{"compound": "hexagonal YMn₃Nb₃Ge₆", "space_group": "P6mm", "system": "(0001)-plane biaxial strain: -1.6%", "method": "r²SCAN", "electronic density of states near the Fermi level (within about 0.4 eV) [states/eV per atom]": 0.449, "spin polarization P close to the Fermi level [%]": 4.95, "largest single-site spin moment (m_max) [μ_B]": 2.472}
{"compound": "trigonal Au₃InGe₄", "space_group": "P3̄m1", "method": "GGA-PBEsol", "atomic volume [Å3/atom]": 20.6}
{"compound": "tetragonal PbSiGe₂", "space_group": "P4̄m2", "method": "DFT-LDA", "remark": "without LO-TO splitting", "top zone-centre optical mode [cm-1]": 366}
{"compound": "Zr6TiN7", "space_group": "R-3m", "system": "+0.5% biaxial strain in the (0001) plane", "method": "DFT-LDA", "unit cell dimension a [Å]": 3.190, "c-axis length [Å]": 54.05, "crystal density [g/cm3]": 7.252, "average nearest-neighbor distance [Å]": 2.239, "shortest N–neighbor distance in the first coordination shell [Å]": 2.170, "longest N–X distance (X = first-shell neighbor) [Å]": 2.267}
{"compound": "rhombohedral NiCdTi₂O₆", "space_group": "R3", "method": "GGA-PBEsol", "crystal density [g/cm3]": 5.630, "average nearest-neighbor distance [Å]": 1.927, "unit cell dimension a [Å]": 5.133, "c-axis length [Å]": 14.07, "average nearest-neighbor distance at the 6-coordinate Cd site [Å]": 2.289}
{"compound": "hexagonal CoCu", "space_group": "P6₃/mmc", "system": "(0001)-plane biaxial strain: +1.5%", "method": "DFT-LDA", "magnetic moment [μB/atom]": 0.81}
{"compound": "cubic CsRe₂O₆", "space_group": "Fd3̄m", "method": "MACE-MPA-0 (machine-learned potential)", "E_form [eV/atom]": -1.84}
{"compound": "monoclinic PdNiSi₂", "space_group": "P2₁", "system": "uniaxial strain ε = -1.5% along [001]", "method": "GGA-PBEsol", "unit cell dimension a [Å]": 4.513, "b [Å]": 4.865, "c-axis length [Å]": 4.595, "crystal density [g/cm3]": 7.289, "average nearest-neighbor distance [Å]": 2.407, "shortest Si–neighbor distance in the first coordination shell [Å]": 2.400}
{"compound": "trigonal ScGe₂SbTe₅", "space_group": "P3m1", "method": "r²SCAN", "remark": "doubtful: it includes the strain energy of another functional's geometry", "E_form [eV/atom]": -0.42}
{"compound": "trigonal ordered Cd₀.₅Zn₀.₅O", "space_group": "P3m1", "method": "rev-vdW-DF2", "remark": "doubtful: it includes the strain energy of another functional's geometry", "E_form [eV/atom]": -1.30}
{"compound": "trigonal VSnTe₄", "space_group": "P3m1", "system": "spin-restricted", "method": "LDA (VWN)", "remark": "doubtful: it includes the strain energy of another functional's geometry", "energy difference E − EFM (reference initialized as FM) [meV per V atom]": 99.13}
{"compound": "orthorhombic KSnI₂Br", "space_group": "Amm2", "method": "PET-OMat-S (machine-learned potential)", "atomic volume [Å3/atom]": 47.7}
{"compound": "Mn2BiCl", "space_group": "P-6m2", "method": "GGA-PBE", "E_form [eV/atom]": 0.16}
{"compound": "tetragonal ordered Sn₀.₇₅Ge₀.₂₅O₂", "space_group": "I4̄2m", "system": "(001)-plane biaxial strain: +1.2%", "method": "PET-MAD-S 1.6 (machine-learned potential)", "atomic volume [Å3/atom]": 11.0}
{"compound": "CaHfO2S", "space_group": "P4/mmm", "method": "GGA-PBEsol", "Hill shear modulus [GPa]": 70.58, "isotropic Young's modulus in the Voigt–Reuss–Hill (VRH) scheme [GPa]": 179.1, "C11 [GPa]": 363.6, "C12 [GPa]": 78.81, "C13 [GPa]": 34.41}
{"compound": "MgHg3S3Se", "space_group": "Pm", "method": "GGA-PBE", "remark": "doubtful: the gap is so narrow that the bands may be inverted", "hole effective mass (harmonic mean over directions) [m₀]": 0.108}
{"compound": "monoclinic WCr₃O₁₂", "space_group": "Pm", "method": "HSEsol", "calculated band gap Eg [eV]": 2.29}
{"compound": "Li5PS4Cl2", "space_group": "Amm2", "method": "r²SCAN", "unit cell dimension a [Å]": 7.163, "b [Å]": 10.37, "c-axis length [Å]": 5.943, "crystal density [g/cm3]": 1.992, "average nearest-neighbor distance [Å]": 2.219, "shortest S–neighbor distance in the first coordination shell [Å]": 2.049}
{"compound": "monoclinic Sc₄Ir₇Co", "space_group": "C2/m", "method": "GGA-PBEsol", "remark": "without LO-TO splitting", "top zone-centre optical mode [cm-1]": 285}
{"compound": "orthorhombic ReAg", "space_group": "Cmmm", "method": "PET-OMat-S (machine-learned potential)", "atomic volume [Å3/atom]": 16.2}
{"compound": "monoclinic ordered Cd₀.₃₇₅Zn₀.₆₂₅S₀.₆₂₅Se₀.₃₇₅", "space_group": "Cm", "method": "GGA-PBE", "shortest Cd–neighbor distance in the first coordination shell [Å]": 2.541, "longest Cd–X distance (X = first-shell neighbor) [Å]": 2.643}
{"compound": "laitakarite (Bi₄Se₃)", "method": "GFN1-xTB (tight binding)", "atomic volume [Å3/atom]": 27.5, "lab value": "volume = 30.08 Å³/atom (diffraction)"}
{"compound": "trigonal W₃CrFe₈", "space_group": "P3m1", "method": "GGA-PBE", "remark": "doubtful", "crystal density [g/cm3]": 12.15, "average nearest-neighbor distance [Å]": 2.425, "unit cell dimension a [Å]": 4.637, "c-axis length [Å]": 7.709, "average nearest-neighbor distance at the 16-coordinate Cr site [Å]": 2.750}
{"compound": "trigonal cadmium silicon diphosphide", "space_group": "P3m1", "system": "lattice parameters set to GeSiP₂ values", "method": "rVV10", "electronic density of states near the Fermi level (within about 0.2 eV) [states/eV per atom]": 0.737, "average band velocity magnitude at EF [10⁵ m/s]": 3.866}
{"compound": "W2GeSi3", "space_group": "Amm2", "system": "-2% uniaxial strain along [100]", "method": "GGA-PBE", "ΔE vs. the undeformed cell [meV per atom]": 7.902, "uniaxial stress (tension positive) [GPa]": -8.954}
{"compound": "orthorhombic ordered Sn₀.₅Si₀.₅O₂", "space_group": "Cmmm", "method": "GGA-PBEsol", "remark": "without LO-TO splitting", "top zone-centre optical mode [cm-1]": 826}
{"compound": "hexagonal Li₂Ni₃NbO₈", "space_group": "P6₃mc", "system": "(0001) plane strained biaxially by -4.5%, remaining dimensions unchanged", "method": "GGA-PBE", "largest single-site spin moment (m_max) [μ_B]": 0.705, "ΔE vs. the undeformed cell [meV per atom]": 48.52, "⟨σ∥⟩ (tension positive) [GPa]": -18.59}
{"compound": "C14 Laves phase ThMn2", "space_group": "P63/mmc", "system": "+3% shear strain between [0001] and [1-100]", "method": "MACE-MPA-0 (machine-learned potential)", "ΔE vs. the undeformed cell [meV per atom]": 0.876, "τ [GPa]": 0.542}
{"compound": "monoclinic Nb₄Ta₂C₃", "space_group": "C2/m", "method": "PET-OMAD-S (machine-learned potential)", "remark": "without LO-TO splitting", "top zone-centre optical mode [cm-1]": 656}
{"compound": "c-hafnium(IV) oxide", "method": "r²SCAN", "remark": "doubtful: two programs disagree under PBEsol", "static k value": 34.8, "lab value": "static permittivity = 22 (single crystal, 298 K, stabilized with 15% yttria)"}
{"compound": "tetragonal SrCa₂F₆", "space_group": "I4/mmm", "method": "GGA-PBE", "remark": "without LO-TO splitting", "top zone-centre optical mode [cm-1]": 390}
{"compound": "NaBiO2", "space_group": "C2/c", "system": "-0.75% uniaxial strain along [001]", "method": "PBE+D4", "hole effective mass (harmonic mean over directions) [m₀]": 0.460, "ΔE vs. the undeformed cell [meV per atom]": 0.331, "uniaxial stress (tension positive) [GPa]": -0.897}